rock-salt radium selenide (space group #225)
functional: HSE06
computed bandgap: 3.03 eV

trigonal HgGeTe (space group #156)
functional: HSE06
computed bandgap: 0.00 eV

tetragonal Ti3ZrBa4O12 (space group #107)
functional: HSE06
computed bandgap: 3.54 eV

trigonal CdLi2O2 (space group #164)
functional: r²SCAN
computed bandgap: 2.66 eV

Sc6MoO12 (space group R-3)
functional: G0W0 with spin-orbit coupling
computed bandgap: 4.08 eV

trigonal Ba3ZnTa2O9 (barium zinc tantalum oxide) (space group #164)
functional: HSE06
computed bandgap: 5.03 eV

tetragonal MoCaSr2O6 (space group #87)
functional: HSE06
computed bandgap: 3.70 eV
measured: MoCaSr2O6 (P21/c): band gap = 2.7 eV (powder, diffuse reflectance)

monoclinic Ba5Si8O21 (space group #9)
functional: r²SCAN
computed bandgap: 5.21 eV

tetragonal MgAg2SiSe4 (space group #82)
functional: HSE06
computed bandgap: 2.20 eV

hexagonal ZnMg8N6 (space group #193)
functional: DD-r²SCANH with spin-orbit coupling
computed bandgap: 2.80 eV

BaMg3TiN4 (space group Cm)
functional: HSE06
computed bandgap: 3.33 eV

monoclinic Sr2P2S6 (space group #14)
functional: HSE06
computed bandgap: 4.27 eV

tetragonal SnBeAg2Se4 (space group #82)
functional: HSE06
computed bandgap: 1.41 eV

rhombohedral SnHo2I2 (space group #166)
functional: DD-RSH-CAM
remark: 4f levels left out
computed bandgap: 0.22 eV

orthorhombic GaLi3SiO5 (space group #33)
functional: DD-RSH-CAM with spin-orbit coupling
computed bandgap: 8.22 eV

monoclinic Ga4SrSe7 (space group #7)
functional: HSE06
computed bandgap: 2.62 eV